Simulation summary

We ran LDA on Rh3W (#194) (+2% (0001) biaxial strain) and found that its density of electronic states g(E) within roughly 0.2 eV on either side of the Fermi level is 0.753 states/eV per atom.

We ran PBEsol+U on FeLi2P2S6 (#149) (+1.5% biaxial strain in (0001), no Poisson relaxation) and found that its calculated bandgap energy is 0.00 eV.

We ran PBEsol on CdK2O6Se2 (#166) (-1% (0001) biaxial strain) and found that its calculated bandgap energy is 3.82 eV. In the lab, unstrained CdK2O6Se2 (R-3m) shows a band gap of 4.77 eV (powder, UV-vis diffuse reflectance).

When Al2As3Ga2P (#115) (+1% (001) biaxial strain) is calculated with HSE06@PBE, the calculated bandgap energy is 1.84 eV.

When AlCo (#12) (+1% (010) biaxial strain) is calculated with PBE, the volume is 12.3 A^3/atom.

When BLiS2 (#160) is calculated with PBE, the cell parameter a is 3.376 Å, the c is 18.73 Å, the D_calc is 2.207 g/cc, the ⟨d_NN⟩ is 1.976 Å, the distance from boron to the closest atom in its first coordination shell is 1.763 Å and the maximum distance from B to its first-shell neighbors is 1.763 Å.

When Fe2TiO5 (Cmc21) (+3% uniaxial strain along [100]) is calculated with PBE, the volume is 11.8 A^3/atom. When unstrained Fe2TiO5 (C2/c) is measured, the volume is 10.43 Å³/atom (diffraction).

We ran SevenNet-l3i5 (machine-learned potential) on SZr (#129) and found that its volume is 18.1 A^3/atom. Experimentally, it has a volume of 19.88 Å³/atom (diffraction).